| Crystal | Symmetry | Case | Method | Remark | Mean atomic volume [Å^3/atom] | measured |
|---|---|---|---|---|---|---|
| Mg2ZnO3 | Immm, orthorhombic | - | MACE-MPA-0 (machine-learned potential) | - | 9.8 | - |
| Na2Fe2OS2 | I4/mmm, tetragonal | - | WC | - | 15.9 | - |
| Ta2Mo5 | I4/mmm, tetragonal | - | hybrid DFT (HSE06) | - | 16.1 | - |
| LuInSe2 | R3m, rhombohedral | +0.5% isotropic strain within the (0001) plane | DFT (r2SCAN) | - | 27.8 | - |
| MgYNi2Bi2 | P-3m1 | - | DFT (LDA) | - | 19.2 | - |
| RbLiCdO2 | P3m1 | - | MACE-MPA-0 (machine-learned potential) | - | 16.3 | - |
| V2Sn | I4/mmm, tetragonal | +2% isotropic strain within the (100) plane | r²SCAN+SOC | - | 16.0 | - |
| ScIn3BN5 | R3m, rhombohedral | - | hybrid DFT (HSE06) | - | 13.5 | - |
| MgZn4HgSe4Te2 | Cm, monoclinic | - | SevenNet-l3i5 (machine-learned potential) | - | 27.4 | - |
| rutile-type zirconium dioxide | - | - | rigid-ion Morse (force field) | - | 12.8 | ZrO2 (P21/c): volume = 11.70 Å³/atom (diffraction) |
| Mg3Y3PdSi2 | P-62m | - | optB86b-vdW | - | 21.1 | - |
| CrAl | Pm-3m, cubic | - | HSEsol | not the ground state | 13.7 | - |
| In3P2Sb | I-4m2, tetragonal | - | r²SCAN+rVV10 | - | 28.3 | - |
| SnSi4GeC4 | Cm, monoclinic | - | hybrid DFT (HSE06) | - | 13.0 | - |
| paramontroseite vanadium dioxide | Pnma, orthorhombic | +2.4% isotropic strain within the (010) plane | DFT (PBEsol) | - | 10.9 | unstrained VO2 (Pnma): volume = 11.21 Å³/atom (diffraction) |
| WMo2 | P-1, triclinic | -3% isotropic strain within the (010) plane | DFT (r2SCAN) | - | 15.2 | - |
| Pt6CdAg3 | Pm, monoclinic | +0.75% isotropic strain within the (010) plane | HSE12s | - | 16.1 | - |
| Ir2NiSi6 | P-3m1, trigonal | - | mBEEF | - | 14.3 | - |
| yttrium scandate | Imma, orthorhombic | - | hybrid DFT (HSE06) | - | 12.5 | - |
| CeSnO4 | P4/mmm, tetragonal | -4.5% isotropic strain within the (001) plane | rVV10+U+SOC | - | 12.0 | - |
| Zr2InC | R-3m, rhombohedral | - | TM | - | 18.0 | - |
| Al3NP2 | Imm2, orthorhombic | - | SevenNet-0+D3(BJ) (machine-learned potential) | - | 16.4 | - |
| Hg2Ge2P3As | C2, monoclinic | - | mBEEF | - | 22.8 | - |
| hexagonal-diamond germanium | - | ε_[1-100] = +1%, uniaxial | vdW-DF3-opt2 | - | 23.3 | unstrained Ge (Fd-3m): volume = 22.64 Å³/atom (298 K, diffraction) |
| AgTlSe | Pnma, orthorhombic | - | DFT (PBEsol) | - | 23.4 | volume = 25.11 Å³/atom (diffraction) |
| HfNb | P2_1/m, monoclinic | - | HSEsol | - | 19.6 | - |
| LaZr2Zn | P4/mmm, tetragonal | - | r²SCAN+D3(BJ)-ATM | - | 22.8 | - |
| RhAg4 | I4/m | - | MACE-MPA-0 (machine-learned potential) | - | 17.1 | - |
| LaCuAlSi2 | I-4m2, tetragonal | - | MACE-MPA-0 (machine-learned potential) | - | 18.1 | - |
| Y2Ir2Cu | Immm, orthorhombic | - | hybrid DFT (HSE06) | - | 19.5 | - |
| Pt3Cu2Ga | P2/m, monoclinic | - | BEEF-vdW | - | 14.4 | - |
| Zn2CuAl3 | P-3m1, trigonal | - | hybrid DFT (HSE06) | - | 15.3 | - |